Calculated properties

crystal & space group & system & experimental value & theory & remark & result \\
\hline
Mg₅Rh₆Ge & Immm & - & - & r2SCAN & - & heat of formation -0.58 eV/atom \\
Ba₉In₄ & I4/m & - & - & r2SCAN+rVV10 & - & average volume per atom 44.6 Å3/atom \\
Sc₃CP & Cmcm & - & - & r2SCAN & - & calculated density 3.55 g/cm^3; decomposition energy (negative if stable) -9 meV per atom; cohesive energy 5.67 eV/atom; total DOS at the Fermi energy 0.52 per eV per atom \\
Dy₄Te₃S₄ & C2/m & - & - & HSE06 & 4f levels left out & calculated Eg^dir 2.10 eV; calculated Eg^SOC 2.01 eV \\
HfV₂O₆ & P4₂/mnm & (1 0 1) face, on: cation & - & r2SCAN+U & - & energy of adsorption of H₂O at a metal or metalloid ion site -1.04 eV; energy of adsorption of NH₃ at a metal or metalloid ion site -1.25 eV; ΔΔE_ads(H₂O − NH₃) at a metal/metalloid ion site 0.20 eV \\
Hf₃TiV₈ & Cm & - & - & r2SCAN & the magnetic order is undecided & net magnetic moment μ 0.34 μB/atom \\
Y₈MnSc₁₈N₂₇ & C2/m & - & - & r2SCANh & the magnetic order is undecided & maximum magnetic moment on an individual atom 3.62 μ_B; μ_0M_s 0.07 T \\
manganese(II) carbodiimide & R-3m & - & band gap = 3.4 eV (powder, 295 K, N K-edge X-ray emission and absorption) & HSE06 & - & calculated bandgap 3.26 eV \\
Co₇PtSi₁₆ & Fm-3m & dilute Pt solute & - & r2SCAN & - & dissolution energy of the dopant -1.43 eV; dopant solution energy at the solubility limit -0.02 eV; impurity relaxation volume Ω_rel 9.1 Å^3 \\
VCo₄Be₃ & P4/mmm & - & - & r2SCAN & - & elongation of the crystal's equilibrium form 1; flatness of the equilibrium crystal shape 1.03; average surface energy γ_avg of the Wulff particle 3.218 J/m^2; formation energy ΔEf for a 5 nm crystallite -0.022 eV/atom; Wulff shape sphericity Ψ 0.95 \\
Y₃Co₁₃B₂ & P6/mmm & - & - & r2SCAN & - & maximum magnetic moment on an individual atom 1.92 μ_B; μ_0M_s 0.88 T; abs((N_↑ − N_↓)/(N_↑ + N_↓)) at EF 67 %; min(E_non-FM) − EFM 4 meV per magnetic atom \\
BaCa₂O₃ & P-3m1 & - & - & r2SCAN & - & calculated density 4.58 g/cm^3; decomposition energy (negative if stable) 89 meV per atom; cohesive energy 5.43 eV/atom \\